Compound & Space group & Case & measured & Method & Remark & Result \\
\hline
hexagonal lithium bismuthide(0001) surface & P6₃/mmc, hexagonal & 8.5 Å film & - & PBE+D3(BJ) & - & surface energy 0.56 J/m2 \\
tetragonal Pb₄Hf₂ZrNbO₁₂ & I4/mmm, tetragonal & - & - & DFT (PBE) & - & density 9.102 g/cm³; mean distance to the nearest neighbour 2.222 Å; lattice constant a 5.866 Å; lattice constant c 16.56 Å; mean distance from Nb to its 6 nearest neighbours 2.020 Å; mean distance from Zr to its 6 nearest neighbours 2.111 Å \\
tetragonal HfZrSi₂O₈ & I4̄m2, tetragonal & - & - & GW (G₀W₀@PBE) & - & calculated band gap 6.75 eV \\
ferroelectric LN(112̄0) surface & - & 7.8 Å film & - & DFT (PBE) & - & ionization potential 7.17 eV \\
ordered Ga₀.₅Al₀.₅P & - & slab cut parallel to the (112̄0) plane, about 8 Å thick ({110} on the underlying cubic axes), with As for the outermost P & - & HSE06@PBE & - & calculated smallest direct gap 2.224 eV \\
rhombohedral ordered Mg₀.₇₅Zn₀.₂₅O & R3̄m, rhombohedral & neutral Zn vacancy, 32-atom cell, from the pure elements & - & DFT (PBE) & doubtful: it includes the strain energy of another functional's geometry & formation energy 4.97 eV \\
orthorhombic CoCu₃ & Cmcm, orthorhombic & Au at the Cu position (next to 2 Co and 10 Cu), 4.17% Au & - & DFT (PBEsol) & - & lattice constant a 7.276 Å; lattice constant b 7.079 Å; lattice constant c 3.521 Å; mean distance from the doped site to its 12 nearest neighbours 2.589 Å; change in volume per atom 1.885 % \\
CoNi3HfZrSi4 & P2 & - & - & DFT (PBE) & - & magnetic moment 0.10 μB/atom \\
orthorhombic In₂AlP₂Sb & Imm2, orthorhombic & neutral Al vacancy, 30-atom cell, from the pure elements & - & DFT (PBEsol) & - & formation energy 2.60 eV \\
monoclinic In₂Ga₃P₃As₂ & Cm, monoclinic & - & - & PBE0@PBE & - & calculated widest gap near the Fermi level 1.830 eV; calculated gap between filled and empty levels 1.830 eV \\
FeCoAs2 & Pmn21 & - & - & DFT (PBEsol) & - & formation energy -0.35 eV/atom \\
Pt2Al3 & P-3m1 & - & - & DFT-LDA & - & density of states within about 0.4 eV of the Fermi level 0.190 states/eV per atom \\
ThPd2Si2 & I4/mmm & (100) surface, 4.2 Å film & - & DFT (r2SCAN) & - & work function 4.23 eV \\
orthorhombic TiTaAl₆ & Cmmm, orthorhombic & neutral Al vacancy (site 2 of 3), 32-atom cell & - & DFT (PBE) & - & density of states within about 0.4 eV of the Fermi level 0.437 states/eV per atom \\
trigonal WMoCSi & P3m1, trigonal & - & - & DFT (PBEsol) & - & density of states within about 0.4 eV of the Fermi level 0.448 states/eV per atom \\
monoclinic magnesium metasilicate(100) surface & C2/m, monoclinic & 18.8 Å film & - & LAK & - & electron affinity 2.87 eV \\
In5GaSe6 & Cm & sheet, 1 layer & - & HSE06@PBE & - & calculated smallest direct gap 2.364 eV \\
trigonal niobium disilicide & P3₁12, trigonal & Zr at the Nb position, 1 in 9 & - & DFT-LDA & doubtful: it includes the strain energy of another functional's geometry & substitution energy 0.04 eV \\
tetragonal zirconium silicon selenide(100) surface & P4/nmm, tetragonal & 7.2 Å film & - & DFT (PBEsol) & - & surface energy 1.68 J/m2 \\
orthorhombic FeNi₃B₄(010) surface & Amm2, orthorhombic & 7.1 Å film & - & DFT (r2SCAN) & - & magnetic moment 0.23 μB/atom \\
orthorhombic ordered In₀.₈Al₀.₂Sb(100) surface & Imm2, orthorhombic & 6.9 Å film & - & PET-MAD-S 1.6+D3(BJ) (machine-learned potential) & - & surface energy 0.62 J/m2 \\
monoclinic ordered Sc₀.₅Ga₀.₅N & C2/m, monoclinic & - & - & DFT (PBE) & - & static dielectric constant 132.0 \\
cubic tricobalt tetrasulfide & Fd3̄m, cubic & - & volume = 14.84 Å³/atom (diffraction) & DFT (PBEsol) & - & volume 13.7 Å³/atom \\
orthorhombic CsCNS(100) surface & Pnma, orthorhombic & 8.2 Å film & - & DFT (PBE) & - & surface energy 0.08 J/m2 \\